Simulation summary

rigid-ion Morse (force field) run on cubic TiMg6O8 (Fm-3m), uniaxial strain ε = +1% along [001] finished: average volume per atom = 10.4 Å3/atom
LDA run on orthorhombic ordered PbS0.5Se0.5 (Pmn21) finished: average volume per atom = 25.8 Å3/atom
r2SCAN run on LuCuO2 (R-3m) finished: average volume per atom = 14.6 Å3/atom
r2SCAN run on BaPb2Te2Se (Immm) finished: average volume per atom = 35.7 Å3/atom
r2SCAN run on orthorhombic V10SrO15 (Cmce), uniaxial strain ε = +1% along [010] finished: average volume per atom = 10.4 Å3/atom; vs experimental value: unstrained V10SrO15 (Cmce): volume = 10.29 Å³/atom (diffraction)
vdW-DF2 run on RuSb (Pnma) finished: average volume per atom = 21.0 Å3/atom; vs experimental value: volume = 18.15 Å³/atom (diffraction)
PBEsol run on trigonal BiMgKF6 (P312), at 3 gigapascals finished: average volume per atom = 15.8 Å3/atom
SevenNet-0 (machine-learned potential) run on tetragonal Au7Ru (I4/mmm) (remark: doubtful) finished: average volume per atom = 17.8 Å3/atom
PBEsol run on tetragonal BiCu2AgF8 (I-4), uniaxial strain ε = -3.6% along [110] finished: average volume per atom = 13.3 Å3/atom
PBEsol run on YSc2In2N5 (R3m) finished: average volume per atom = 12.4 Å3/atom
r2SCAN run on Mn2Ag3 (I4/mmm) (remark: not the ground state) finished: average volume per atom = 16.7 Å3/atom
HSE06 run on orthorhombic Ni4Au5Pd (Cmmm) (remark: doubtful) finished: average volume per atom = 15.2 Å3/atom
PET-MAD-S 1.6 (machine-learned potential) run on tetragonal VNbS5 (P4/nmm) finished: average volume per atom = 25.6 Å3/atom
mBEEF run on Cs2NaScCl6 double perovskite (Fm-3m), +1% biaxial strain in the (001) plane finished: average volume per atom = 30.3 Å3/atom
PBEsol run on Ti2MnRh2CoAl2 (P-4m2) finished: average volume per atom = 12.9 Å3/atom
PBEsol run on chalcopyrite copper gallium sulfide finished: average volume per atom = 18.3 Å3/atom; vs experimental value: volume = 18.75 Å³/atom (diffraction)